Computed values

Crystal & Symmetry & measured & Theory & Remark & Result \\
\hline
hexagonal CoAl6Ge2 & P-62m, no. 189 & - & DFT-r2SCAN & metallic, and in good metals electrons carry most of the heat & electronic thermal conductivity from the Wiedemann–Franz law at 300 K 51 W/(m·K); B/G ratio 1.70; longitudinal sound velocity 6.27 km s⁻¹; transverse speed of sound 3.60 km s⁻¹; average sound speed v_avg 4.00 km s⁻¹; Debye temperature 475 K; lower limit of lattice thermal conductivity 1.2 W/(m·K) \\
Ti2ZnN MAX phase & - & - & DFT-r2SCAN & metallic, and in good metals electrons carry most of the heat & electronic thermal conductivity from the Wiedemann–Franz law at 300 K 21 W/(m·K); B/G ratio 1.49; longitudinal sound velocity 7.21 km s⁻¹; transverse speed of sound 4.29 km s⁻¹; average sound speed v_avg 4.75 km s⁻¹; Debye temperature 601 K; lower limit of lattice thermal conductivity 1.6 W/(m·K) \\
SrCaGa2Si2 & P63/mmc & - & DFT-r2SCAN & metallic, and in good metals electrons carry most of the heat & electronic thermal conductivity from the Wiedemann–Franz law at 300 K 6.4 W/(m·K); B/G ratio 1.29; longitudinal sound velocity 5.40 km s⁻¹; transverse speed of sound 3.34 km s⁻¹; average sound speed v_avg 3.68 km s⁻¹; Debye temperature 387 K; lower limit of lattice thermal conductivity 0.84 W/(m·K) \\
hexagonal Sr3MnN3 & P6_3/m, no. 176 & - & DFT-r2SCAN & metallic, and in good metals electrons carry most of the heat & κe at 300 K (Wiedemann–Franz, PBEsol) 3.9 W/(m·K); B/G ratio 1.72; longitudinal sound velocity 4.96 km s⁻¹; transverse speed of sound 2.84 km s⁻¹; average sound speed v_avg 3.15 km s⁻¹; Debye temperature 352 K; lower limit of lattice thermal conductivity 0.83 W/(m·K) \\
Ni2AuGe4 & R-3m & - & DFT-r2SCAN & metallic, and in good metals electrons carry most of the heat & electronic thermal conductivity from the Wiedemann–Franz law at 300 K 53 W/(m·K); B/G ratio 3.11; longitudinal sound velocity 4.38 km s⁻¹; transverse speed of sound 2.08 km s⁻¹; average sound speed v_avg 2.34 km s⁻¹; Debye temperature 277 K; lower limit of lattice thermal conductivity 0.75 W/(m·K) \\
NiPdGe & P4/nmm & - & DFT-r2SCAN & metallic, and in good metals electrons carry most of the heat & electronic thermal conductivity from the Wiedemann–Franz law at 300 K 63 W/(m·K); B/G ratio 3.07; longitudinal sound velocity 5.10 km s⁻¹; transverse speed of sound 2.43 km s⁻¹; average sound speed v_avg 2.73 km s⁻¹; Debye temperature 342 K; lower limit of lattice thermal conductivity 0.98 W/(m·K) \\
hexagonal Y3Mg3Pt2Cu & P-62m, no. 189 & - & DFT-r2SCAN & metallic, and in good metals electrons carry most of the heat & electronic thermal conductivity from the Wiedemann–Franz law at 300 K 20 W/(m·K); B/G ratio 3.06; longitudinal sound velocity 4.11 km s⁻¹; transverse speed of sound 1.96 km s⁻¹; average sound speed v_avg 2.21 km s⁻¹; Debye temperature 238 K; lower limit of lattice thermal conductivity 0.58 W/(m·K) \\
orthorhombic Al5Ge & Cmmm, no. 65 & - & DFT-r2SCAN & metallic, and in good metals electrons carry most of the heat & electronic thermal conductivity from the Wiedemann–Franz law at 300 K 120 W/(m·K); B/G ratio 3.75; longitudinal sound velocity 5.71 km s⁻¹; transverse speed of sound 2.53 km s⁻¹; average sound speed v_avg 2.86 km s⁻¹; Debye temperature 336 K; lower limit of lattice thermal conductivity 0.93 W/(m·K) \\
Zr2Ir & I4/mcm & Debye temperature 200 K (calorimetric, low-temperature ac calorimetry) & DFT-r2SCAN & metallic, and in good metals electrons carry most of the heat & electronic thermal conductivity at 300 K from the Wiedemann–Franz law (PBEsol+SOC) 4.1 W/(m·K); B/G ratio 4.19; longitudinal sound velocity 4.26 km s⁻¹; transverse speed of sound 1.81 km s⁻¹; average sound speed v_avg 2.05 km s⁻¹; Debye temperature 224 K; lower limit of lattice thermal conductivity 0.59 W/(m·K) \\
D1a MoNi4 & - & - & DFT-r2SCAN & metallic, and in good metals electrons carry most of the heat & electronic thermal conductivity from the Wiedemann–Franz law at 300 K 22 W/(m·K); B/G ratio 2.56; longitudinal sound velocity 6.25 km s⁻¹; transverse speed of sound 3.17 km s⁻¹; average sound speed v_avg 3.55 km s⁻¹; Debye temperature 471 K; lower limit of lattice thermal conductivity 1.4 W/(m·K) \\
YCu2P2 & P-3m1 & - & DFT-r2SCAN & metallic, and in good metals electrons carry most of the heat & electronic thermal conductivity from the Wiedemann–Franz law at 300 K 50 W/(m·K); B/G ratio 2.36; longitudinal sound velocity 5.62 km s⁻¹; transverse speed of sound 2.92 km s⁻¹; average sound speed v_avg 3.27 km s⁻¹; Debye temperature 380 K; lower limit of lattice thermal conductivity 0.97 W/(m·K) \\
hexagonal TiP & P6_3/mmc, no. 194 & - & DFT-r2SCAN & metallic, and in good metals electrons carry most of the heat & electronic thermal conductivity from the Wiedemann–Franz law at 300 K 27 W/(m·K); B/G ratio 1.48; longitudinal sound velocity 8.09 km s⁻¹; transverse speed of sound 4.82 km s⁻¹; average sound speed v_avg 5.34 km s⁻¹; Debye temperature 638 K; lower limit of lattice thermal conductivity 1.6 W/(m·K) \\
tetragonal Nb3W4Mo & P4/mmm, no. 123 & - & DFT-r2SCAN & metallic, and in good metals electrons carry most of the heat & electronic thermal conductivity from the Wiedemann–Franz law at 300 K 160 W/(m·K); B/G ratio 2.59; longitudinal sound velocity 5.29 km s⁻¹; transverse speed of sound 2.67 km s⁻¹; average sound speed v_avg 3.00 km s⁻¹; Debye temperature 350 K; lower limit of lattice thermal conductivity 0.91 W/(m·K) \\
YScZn2 & P4/mmm & - & DFT-r2SCAN & metallic, and in good metals electrons carry most of the heat & electronic thermal conductivity from the Wiedemann–Franz law at 300 K 20 W/(m·K); B/G ratio 1.68; longitudinal sound velocity 4.96 km s⁻¹; transverse speed of sound 2.86 km s⁻¹; average sound speed v_avg 3.17 km s⁻¹; Debye temperature 345 K; lower limit of lattice thermal conductivity 0.79 W/(m·K) \\
hexagonal Ca2Ni12P7 & P-6, no. 174 & - & DFT-r2SCAN & metallic, and in good metals electrons carry most of the heat & electronic thermal conductivity from the Wiedemann–Franz law at 300 K 7.7 W/(m·K); B/G ratio 2.51; longitudinal sound velocity 6.30 km s⁻¹; transverse speed of sound 3.21 km s⁻¹; average sound speed v_avg 3.60 km s⁻¹; Debye temperature 465 K; lower limit of lattice thermal conductivity 1.3 W/(m·K) \\
tetragonal Ir3InAl2 & P4/mmm, no. 123 & - & DFT-r2SCAN & metallic, and in good metals electrons carry most of the heat & electronic thermal conductivity from the Wiedemann–Franz law at 300 K 140 W/(m·K); B/G ratio 2.18; longitudinal sound velocity 5.07 km s⁻¹; transverse speed of sound 2.70 km s⁻¹; average sound speed v_avg 3.02 km s⁻¹; Debye temperature 368 K; lower limit of lattice thermal conductivity 0.98 W/(m·K) \\
trigonal LaAlGe2 & P-3m1, no. 164 & - & DFT-r2SCAN & metallic, and in good metals electrons carry most of the heat & electronic thermal conductivity from the Wiedemann–Franz law at 300 K 7.2 W/(m·K); B/G ratio 2.51; longitudinal sound velocity 4.41 km s⁻¹; transverse speed of sound 2.25 km s⁻¹; average sound speed v_avg 2.52 km s⁻¹; Debye temperature 264 K; lower limit of lattice thermal conductivity 0.61 W/(m·K) \\
RhPt & P4/mmm & - & DFT-r2SCAN & metallic, and in good metals electrons carry most of the heat & electronic thermal conductivity from the Wiedemann–Franz law at 300 K 100 W/(m·K); B/G ratio 2.42; longitudinal sound velocity 5.03 km s⁻¹; transverse speed of sound 2.60 km s⁻¹; average sound speed v_avg 2.91 km s⁻¹; Debye temperature 355 K; lower limit of lattice thermal conductivity 0.96 W/(m·K) \\
orthorhombic Zr3Ni4Ge4 & Immm, no. 71 & - & DFT-r2SCAN & metallic, and in good metals electrons carry most of the heat & electronic thermal conductivity from the Wiedemann–Franz law at 300 K 16 W/(m·K); B/G ratio 1.73; longitudinal sound velocity 6.05 km s⁻¹; transverse speed of sound 3.46 km s⁻¹; average sound speed v_avg 3.84 km s⁻¹; Debye temperature 464 K; lower limit of lattice thermal conductivity 1.2 W/(m·K) \\
tetragonal Hf2TiN3 & I4/mmm, no. 139 & - & DFT-r2SCAN & metallic, and in good metals electrons carry most of the heat & κe at 300 K (Wiedemann–Franz, PBEsol) 35 W/(m·K); B/G ratio 1.65; longitudinal sound velocity 6.68 km s⁻¹; transverse speed of sound 3.87 km s⁻¹; average sound speed v_avg 4.29 km s⁻¹; Debye temperature 574 K; lower limit of lattice thermal conductivity 1.6 W/(m·K) \\
Y5ZnTe4 & I4/m & - & r2SCAN+rVV10 & metallic, and in good metals electrons carry most of the heat & κe at 300 K (Wiedemann–Franz, r2SCAN) 14 W/(m·K); B/G ratio 1.72; longitudinal sound velocity 4.29 km s⁻¹; transverse speed of sound 2.46 km s⁻¹; average sound speed v_avg 2.73 km s⁻¹; Debye temperature 266 K; lower limit of lattice thermal conductivity 0.55 W/(m·K) \\
tetragonal Y4AgIn & P4/mmm, no. 123 & - & DFT-r2SCAN & metallic, and in good metals electrons carry most of the heat & electronic thermal conductivity from the Wiedemann–Franz law at 300 K 6.6 W/(m·K); B/G ratio 1.96; longitudinal sound velocity 4.02 km s⁻¹; transverse speed of sound 2.21 km s⁻¹; average sound speed v_avg 2.47 km s⁻¹; Debye temperature 241 K; lower limit of lattice thermal conductivity 0.51 W/(m·K) \\
tetragonal ScPtCu2 & I4/mmm, no. 139 & - & DFT-r2SCAN & metallic, and in good metals electrons carry most of the heat & electronic thermal conductivity from the Wiedemann–Franz law at 300 K 73 W/(m·K); B/G ratio 2.94; longitudinal sound velocity 4.57 km s⁻¹; transverse speed of sound 2.21 km s⁻¹; average sound speed v_avg 2.48 km s⁻¹; Debye temperature 304 K; lower limit of lattice thermal conductivity 0.84 W/(m·K) \\
trigonal Ir2ZnSn2 & P-3m1, no. 164 & - & DFT-r2SCAN & metallic, and in good metals electrons carry most of the heat & electronic thermal conductivity from the Wiedemann–Franz law at 300 K 46 W/(m·K); B/G ratio 2.74; longitudinal sound velocity 4.33 km s⁻¹; transverse speed of sound 2.15 km s⁻¹; average sound speed v_avg 2.41 km s⁻¹; Debye temperature 273 K; lower limit of lattice thermal conductivity 0.70 W/(m·K) \\